Calculated properties

At the HSE06, as a correction to r2SCAN+rVV10 level, the (010) surface of Cd4TeS3 (Pmm2) shows an ionisation potential at the HSE06 level of 5.77 eV and a HSE06 electron affinity of the most stable surface of 4.38 eV. At the r2SCAN meta-GGA level, interstitial Ne in HfAl4C4 (P-3m1) shows a binding energy Eb of one inserted Ne atom of -4.19 eV, a V(host + one Ne atom) − V(host) of 8.9 Å3 and a M_tot(host cell + one Ne atom) − M_tot(host cell) of 0.00 μ_B. According to HSE06 hybrid DFT, AgCuCdSiSe4 (I-4) has a calculated E_gap of 1.72 eV. According to r2SCAN meta-GGA, the (0001) surface of Sr2SbCl (R-3m) (remark: may be polar) has a surface energy σ of 0.55 J/m^2. Measurements on Er2(SeO3)3 (P-1) find a volume of 14.99 Å³/atom (diffraction). At the r2SCAN meta-GGA level, Er2(SeO3)3 (P-1) shows a mean atomic volume of 14.9 Å³ per atom. According to r2SCAN meta-GGA, BaAg5In (I-4m2) has a mean atomic volume of 21.9 Å³ per atom. According to r2SCAN meta-GGA, Hf8C7 (Fm-3m) has a net magnetic moment μ of 0.00 Bohr magnetons per atom. According to HSE06 hybrid DFT, BaSi6N8 (Imm2) has a calculated direct band gap of 4.94 eV and a calculated energy gap including spin-orbit interaction of 4.52 eV. According to r2SCAN meta-GGA, the (110) surface plane of Y2Cd (I4/mmm) has an Ead (intact CH4, r2SCAN) of -0.17 eV. According to r2SCAN meta-GGA, Al(SO4)(OH) (C2/c) has a modulus of rigidity of 59 GPa and an elastic modulus (E) of 146 GPa. At the r2SCAN meta-GGA level, LiYGe (P-62m) shows a crystal density of 4.56 g cm⁻³, a decomposition energy ΔEd (compound minus competing phases) of -88 meV atom⁻¹, a cohesion energy of 4.01 eV atom⁻¹ and a total density of states (TDOS) at EF of 0.04 per eV per atom. At the r2SCAN meta-GGA level, V16TeSe15 (Fmm2) shows a crystal density of 5.89 g cm⁻³, a decomposition energy ΔEd (compound minus competing phases) of 12 meV atom⁻¹ and a cohesion energy of 4.61 eV atom⁻¹. At the r2SCAN+rVV10 level, ordered Mg0.75Cd0.25S (Pm-3m) shows a net magnetic moment μ of 0.00 Bohr magnetons per atom. At the r2SCAN meta-GGA level, Ti2FeIrSb2 (R3m) (remark: the magnetic order is undecided) shows a net magnetic moment μ of 0.16 Bohr magnetons per atom. According to r2SCAN+rVV10, the (001) surface plane of KSbP2S6 (P21) has a surface energy σ of 0.29 J/m^2. According to HSE06 hybrid DFT, Ca11Pb(O2)6F12 (P1) has a calculated energy gap including spin-orbit interaction of 4.87 eV.